First-principles data

Compound, Space group, System, Method, Remark, Result, lab value
Ag₃H₄LiPd₂, Amm2, uniaxially strained by +1% along [100], PBE, -, mean atomic volume 11.5 Å^3/atom, -
Mo2S2SeTe, P3m1, -1.2% biaxial strain in the (0001) plane, HSE06, -, calculated band-gap energy 0.71 eV, -
LiPt₃, Pm3̄m, -, PBEsol, without LO-TO splitting, highest-frequency Γ mode without LO–TO splitting 385 cm⁻¹, -
In4P3As, Cm, "+1% biaxial strain in the (010) plane, other dimensions held", r2SCAN, -, calculated lowest direct bandgap 0.645 eV, -
GaO₈P₂Sc, P4̄, under biaxial strain of -2% in the (001) plane, r2SCAN, -, E_strained − E_unstrained 1.013 meV atom⁻¹; average in-plane stress (σxx + σyy)/2 (tensile > 0) -0.478 GPa, -
HfSi₂Zr, P2₁/c, uniaxially strained by -3% along [001], PBEsol, -, maximum distance from Hf to its first-shell neighbors 2.886 Å; strain averaged over the two transverse directions 0.885 %, -
HfReV, Imma, -, PET-OMAD-S (machine-learned potential), -, E_f -0.35 eV per atom, -
Li₂PdPtZn₄, R3̄m, uniaxially strained by -3% along [112̄0], r2SCAN+rVV10, -, density of states within about 0.2 eV of the Fermi energy 0.284 states/eV per atom, -
h-BN, P63/mmc, -3% uniaxial strain along [1-100], HSE06@PBE, -, calculated band-gap energy 4.88 eV, "unstrained BN (hexagonal, P63/mmc): band gap = 5.96 eV"
Al₂BaO₆Sn, R32, -, rigid-ion Morse (force field), -, mean atomic volume 11.1 Å^3/atom, -
CGe₈Si₇, Cm, uniaxially strained by -2.4% along [001], PBE+D3, -, calculated band-gap energy 0.00 eV, -
Sc3AlN4, C2/m, at 6 GPa, PBE, -, mean atomic volume 10.5 Å^3/atom, -
scandium orthotantalate (ScTaO₄), I4̄m2, -, WC, -, E_f -3.23 eV per atom, -
CNTaTi, R3m, at 6 GPa, r2SCAN, -, mean atomic volume 10.2 Å^3/atom, -
C54 titanium disilicide, Fddd, at 6 GPa, PET-MAD-S 1.6 (machine-learned potential), -, mean atomic volume 13.3 Å^3/atom, TiSi2 (Fddd) at ambient pressure: volume = 14.14 Å³/atom (diffraction)
HfVAlC, P-3m1, P-3m1 order with 0% unlike pairs, optB88-vdW, -, calculated band-gap energy 0.00 eV, -